Simulation summary

## Y15TiN16 in Fmm2
r2SCAN results
cell length a: 9.695 angstrom
b lattice parameter: 13.76 angstrom
c-axis lattice parameter: 13.77 angstrom

## LiAgCl₂ in R3m, No. 160, (11-20) surface plane, thickness t = 4.0 Å
vdW-DF-cx results
γ_surf: 0.2 J/m^2

## V3As2Se3 in P-62m, Te substituting for As, 1 in 6
HSEsol results
remark: not the ground state
total spin moment per cell: 13.52 Bohr magnetons
highest spin magnetic moment among all atomic sites: 1.609 Bohr magnetons

## Ge3C in P3m1, (11-20) surface, 3.6 Å film
PBEsol results
γ_surf: 0.5 J/m^2

## CsCl-type CsI in Pm-3m, No. 221, (110) surface plane, thickness t = 13.2 Å
revPBE+D3 results
remark: doubtful: it includes the strain energy of another functional's geometry
γ_surf: 0.2 J/m^2

## WMoTe4 in Cm, sheet, 2 layers
r²SCAN+D3(BJ) results
remark: doubtful
conduction band minimum below the vacuum level: 3.8 eV

## Pt in Fm-3m, (001) surface, 11.7 Å film
LDA results
mean nearest-neighbor separation: 2.723 angstrom
film thickness measured between the outermost atomic centers: 9.606 angstrom
minimum atomic pair distance r_min: 2.710 angstrom

## η2-AlCu in C2/m, (100) surface, 8.8 Å film
EAM (force field) results
γ_surf: 1.2 J/m^2

## wurtzite GaAs, aluminum on the gallium site, 1/24 substitution
r²SCANh results
calculated largest energy gap near the Fermi level: 1.619 eV
calculated electronic gap between occupied and empty levels: 1.619 eV
measured: undoped GaAs (phase not stated): band gap 1.4 eV (n+ layer, rounded value)

## wurtzite InN in P63mc, (11-20) surface, 9.0 Å film
r²SCAN0 results
VBM depth below vacuum: 6.4 eV

## ordered Ga₀.₄Al₀.₆P₀.₄As₀.₆ in Imm2, No. 44, (100) surface plane, thickness t = 6.0 Å
PBE+D3(BJ) results
VBM depth below vacuum: 5.4 eV

## ZrSnGe₂O₈ in P-1, No. 2
MACE-MPA-0 (machine-learned potential) results
ΔHf: -2.1 eV atom⁻¹

## Cu, film with its surfaces parallel to the (110) planes, thickness ≈ 11 Å, Ag substituted for the outermost Cu
PBE+D3(BJ) results
vacuum work function: 4.1 eV

## GeSiCSn in R3m, No. 160, (11-20) surface plane, thickness t = 9.4 Å
PBE results
γ_surf: 1.0 J/m^2

## Hf₂ZrCN₂ in P-3m1, No. 164, (10-10) surface plane, thickness t = 5.6 Å
PBE results
vacuum work function: 3.8 eV

## RuIr₂NiSi₈ in P2/m, No. 10
PBE results
Ir–neighbour distance averaged over the 8 closest atoms: 2.470 angstrom

## ZnTi₄As₄Se in I4/mmm, No. 139, (001) surface plane, thickness t = 7.6 Å
PBEsol results
mean nearest-neighbor separation: 2.481 angstrom
film thickness measured between the outermost atomic centers: 6.027 angstrom
minimum atomic pair distance r_min: 2.392 angstrom

## 3R-WS₂ in R3m, No. 160, 2D form, 5L
PBE+D3(BJ) results
remark: doubtful
VBM depth below vacuum: 5.2 eV
measured: WS2 (R3m): ionisation energy 5.74 eV (film, 1 layer)

## PtTe in R-3m, Br substituting for Te, under +1% of biaxial strain in the (0001) plane, 1 in 14
PBEsol results
substitution energy: 0.5 eV

## ordered Ta₀.₅Nb₀.₅Se₄ in P422, No. 89, (100) surface plane, thickness t = 6.0 Å
PBE results
vacuum work function: 4.5 eV

## CaMgGe₂Si₂ in R3m, No. 160
LDA results
density of states within about 0.4 eV of the Fermi energy: 0.221 states/eV per atom

## ordered GaP₀.₄As₀.₆ in Imm2, No. 44
PET-OMAD-S+D3(BJ) (machine-learned potential) results
incompressibility: 75 GPa

## TiTaRu₂ in Pmma, No. 51, (100) surface plane, thickness t = 6.7 Å
PBE results
γ_surf: 2.3 J/m^2

## InP, (110) surface plane, thickness t = 8.4 Å
LDA results
VBM depth below vacuum: 5.4 eV
measured: ionisation energy 5.69 eV ((110) face, photothreshold)

## Tl₃AsSeS₂ in Cm, No. 8
PBE results
effective mass of electrons: 0.61 m_e

## ThMn₂Ge₂ in I4/mmm, No. 139, (100) surface plane, thickness t = 8.0 Å
r2SCAN results
remark: doubtful: it includes the strain energy of another functional's geometry
γ_surf: 1.6 J/m^2

## B2 TiRu in Pm-3m, No. 221, (110) surface plane, thickness t = 12.9 Å
r2SCAN results
mean nearest-neighbor separation: 2.608 angstrom
film thickness measured between the outermost atomic centers: 10.88 angstrom
minimum atomic pair distance r_min: 2.520 angstrom

## VTeSe in P3m1, sheet, 2 layers
LDA results
remark: doubtful
vacuum work function: 5.3 eV

## zinc-blende AlP in F-43m, Ge substituting for Al, 1 in 16
PBEsol results
remark: doubtful
total spin moment per cell: 0.203 Bohr magnetons
highest spin magnetic moment among all atomic sites: 0.017 Bohr magnetons

## MnZn in Pm-3m, No. 221
PBE results
remark: not the ground state
cell length a: 2.987 angstrom
density: 7.498 g/cm³
mean nearest-neighbor separation: 2.587 angstrom
minimum atomic pair distance r_min: 2.587 angstrom
measured: a = 3.07 Å (diffraction)

## Hf₂TiVO₈ in Pm, No. 6, niobium on the hafnium site (site 2 of 2), 1/4 substitution
PBE results
calculated largest energy gap near the Fermi level: 2.554 eV
calculated electronic gap between occupied and empty levels: 0.000 eV

## Mg3Zn4S6Se in P1, neutral Mg vacancy (site 1 of 3), 28-atom cell
HSE06 results
remark: doubtful: the moment doesn't fit the electron count, so bands are partly filled on this k-mesh
calculated largest energy gap near the Fermi level: 2.835 eV
calculated electronic gap between occupied and empty levels: 0.000 eV
total spin moment per cell: 1 Bohr magnetons
highest spin magnetic moment among all atomic sites: 0.327 Bohr magnetons